Computed values

Calculations on TlGd4Al3Ta2O16 [Cc] with r²SCAN+rVV10 (remark: the magnetic order is undecided) yield a largest atomic moment of 6.86 μB, a magnetisation of 0.00 T and a lead of parallel spins over the best other order of -2 meV per magnetic atom. Calculations on Zr$_{3}$Ni$_{6}$Si$_{2}$ [No. 229] with r2SCAN (remark: the magnetic order is undecided) yield a largest atomic moment of 0.15 μB, a magnetisation of 0.07 T, a size of the spin polarisation at Fermi level of 35 % and a lead of parallel spins over the best other order of 3 meV per magnetic atom. With r2SCAN, we obtain for BaMn4FeGeP2 [P4/mmm] (remark: the magnetic order is undecided) a largest atomic moment of 3.44 μB, a magnetisation of 0.00 T, a size of the spin polarisation at Fermi level of 0.00 % and a lead of parallel spins over the best other order of -56 meV per magnetic atom. With r2SCAN, we obtain for Co$_{3}$Ge [No. 194] (remark: the magnetic order is undecided) a largest atomic moment of 1.56 μB, a magnetisation of 1.13 T, a size of the spin polarisation at Fermi level of 52 % and a lead of parallel spins over the best other order of 1.4 meV per magnetic atom. With r2SCAN, we obtain for VW$_{4}$O$_{12}$ [No. 71] a largest atomic moment of 2.22 μB, a magnetisation of 0.00 T, a size of the spin polarisation at Fermi level of 0.00 % and a lead of parallel spins over the best other order of -4 meV per magnetic atom. Calculations on GdSn2TaV8O28 [P-1] with r2SCAN (remark: the magnetic order is undecided) yield a largest atomic moment of 6.85 μB, a magnetisation of 0.12 T and a lead of parallel spins over the best other order of 0.0 meV per magnetic atom. Calculations on LaEuN$_{3}$ [No. 63] with r2SCAN yield a largest atomic moment of 6.29 μB, a magnetisation of 0.84 T, a size of the spin polarisation at Fermi level of 45 % and a lead of parallel spins over the best other order of 7.6 meV per magnetic atom. With r²SCAN+rVV10, we obtain for CsLa$_{3}$Eu$_{2}$ [No. 164] a largest atomic moment of 7.40 μB, a magnetisation of 0.00 T, a size of the spin polarisation at Fermi level of 0.00 % and a lead of parallel spins over the best other order of -88.3 meV per magnetic atom. With r²SCAN+U, we obtain for CsKMnAs$_{2}$O$_{6}$ [No. 4] a largest atomic moment of 4.08 μB, a magnetisation of 0.00 T and a lead of parallel spins over the best other order of -2.9 meV per magnetic atom. Calculations on Ag7 F48 In1 Mn7 Sm1 [P1] with r²SCAN+U (remark: 4f moments left out) yield a largest atomic moment of 2.47 μB, a magnetisation of 0.19 T and a lead of parallel spins over the best other order of -12 meV per magnetic atom. Calculations on Cs$_{2}$Rh$_{3}$Se$_{4}$ [No. 69] with r2SCAN (remark: the magnetic order is undecided) yield a largest atomic moment of 0.74 μB, a magnetisation of 0.00 T and a lead of parallel spins over the best other order of 0.0 meV per magnetic atom. With r2SCAN, we obtain for Gd$_{3}$CuO$_{6}$ [No. 2] a largest atomic moment of 6.85 μB, a magnetisation of 0.00 T and a lead of parallel spins over the best other order of -4 meV per magnetic atom. Calculations on GdY$_{17}$Ga$_{6}$O$_{36}$ [No. 8] with r2SCAN (remark: the magnetic order is undecided) yield a largest atomic moment of 6.85 μB, a magnetisation of 0.10 T and a lead of parallel spins over the best other order of 0.0 meV per magnetic atom. Calculations on Ag$_{6}$BiO$_{8}$(CO$_{3}$) [No. 44] with r²SCAN+rVV10 yield a largest atomic moment of 0.08 μB, a magnetisation of 0.02 T, a size of the spin polarisation at Fermi level of 12 % and a lead of parallel spins over the best other order of 6 meV per magnetic atom. Calculations on TlMnF$_{3}$ [No. 221] with r²SCAN+U yield a largest atomic moment of 4.26 μB, a magnetisation of 0.00 T and a lead of parallel spins over the best other order of -26 meV per magnetic atom. Experimentally, it has an ordered moment of 4.9 μB (for Mn, neutron powder diffraction). Calculations on Mn$_{11}$IrSe$_{12}$ [No. 12] with r²SCANh yield a largest atomic moment of 4.43 μB and a magnetisation of 0.10 T. Calculations on Fe$_{10}$Pt$_{17}$Al$_{3}$ [No. 10] with r2SCAN yield a largest atomic moment of 3.32 μB, a magnetisation of 0.99 T, a size of the spin polarisation at Fermi level of 34 % and a lead of parallel spins over the best other order of 38.7 meV per magnetic atom. Calculations on TaSe$_{2}$ [No. 40] with r²SCAN+rVV10 yield a largest atomic moment of 0.42 μB, a magnetisation of 0.00 T, a size of the spin polarisation at Fermi level of 0.00 % and a lead of parallel spins over the best other order of -10 meV per magnetic atom. With r2SCAN, we obtain for Gd$_{12}$CuIn$_{3}$O$_{24}$ [No. 148] (remark: the magnetic order is undecided) a largest atomic moment of 6.85 μB, a magnetisation of 0.04 T and a lead of parallel spins over the best other order of -6 meV per magnetic atom. Calculations on Cr$_{8}$AlGe$_{2}$C$_{4}$ [No. 187] with r2SCAN yield a largest atomic moment of 2.12 μB, a magnetisation of 0.15 T and a size of the spin polarisation at Fermi level of 25 %. With r2SCAN, we obtain for FeCo$_{3}$Ga$_{4}$ [No. 123] a largest atomic moment of 2.36 μB, a magnetisation of 0.00 T, a size of the spin polarisation at Fermi level of 0.00 % and a lead of parallel spins over the best other order of -14 meV per magnetic atom. Calculations on MnCo$_{10}$Al$_{9}$ [No. 11] with r2SCAN (remark: the magnetic order is undecided) yield a largest atomic moment of 3.24 μB, a magnetisation of 0.00 T, a size of the spin polarisation at Fermi level of 0.00 % and a lead of parallel spins over the best other order of -2 meV per magnetic atom. Calculations on CuP$_{2}$O$_{6}$ [No. 15] with r²SCAN+U+rVV10 (remark: the magnetic order is undecided) yield a largest atomic moment of 0.79 μB, a magnetisation of 0.00 T and a lead of parallel spins over the best other order of -3 meV per magnetic atom. Calculations on BaLaZr$_{3}$Os$_{2}$SnS [No. 129] with r2SCAN (remark: the magnetic order is undecided) yield a largest atomic moment of 0.49 μB, a magnetisation of 0.05 T, a size of the spin polarisation at Fermi level of 7 % and a lead of parallel spins over the best other order of 0.0 meV per magnetic atom. With r2SCAN, we obtain for MgMnIrSn [F-43m] a largest atomic moment of 3.91 μB, a magnetisation of 0.71 T, a size of the spin polarisation at Fermi level of 96 % and a lead of parallel spins over the best other order of 37.8 meV per magnetic atom. Calculations on RbRu$_{2}$O$_{6}$ [No. 162] with r2SCAN (remark: the magnetic order is undecided) yield a largest atomic moment of 0.98 μB, a magnetisation of 0.00 T and a size of the spin polarisation at Fermi level of 0.00 %. Calculations on Zr$_{5}$Ni$_{2}$Sb [No. 140] with r2SCAN yield a largest atomic moment of 0.47 μB, a magnetisation of 0.00 T, a size of the spin polarisation at Fermi level of 0.00 % and a lead of parallel spins over the best other order of -6 meV per magnetic atom. Calculations on Li$_{3}$GdNb$_{20}$O$_{32}$ [No. 1] with r2SCAN (remark: the magnetic order is undecided) yield a largest atomic moment of 6.83 μB, a magnetisation of 0.14 T and a lead of parallel spins over the best other order of -13 meV per magnetic atom. With HSE06, we obtain for V$_{5}$O$_{6}$ [No. 15] a largest atomic moment of 2.08 μB, a magnetisation of 0.00 T and a lead of parallel spins over the best other order of -207 meV per magnetic atom. With r2SCAN, we obtain for KBaTi$_{4}$Si$_{8}$O$_{24}$ [No. 12] (remark: the magnetic order is undecided) a largest atomic moment of 0.49 μB, a magnetisation of 0.08 T, a size of the spin polarisation at Fermi level of 100 % and a lead of parallel spins over the best other order of 0.0 meV per magnetic atom. With r2SCAN, we obtain for K$_{4}$Co$_{2}$W$_{2}$N$_{7}$ [No. 2] a largest atomic moment of 2.37 μB, a magnetisation of 0.04 T and a lead of parallel spins over the best other order of -50 meV per magnetic atom. With r2SCAN, we obtain for MnFe$_{2}$B$_{3}$ [No. 63] a largest atomic moment of 2.23 μB, a magnetisation of 1.47 T, a size of the spin polarisation at Fermi level of 28 % and a lead of parallel spins over the best other order of 20 meV per magnetic atom.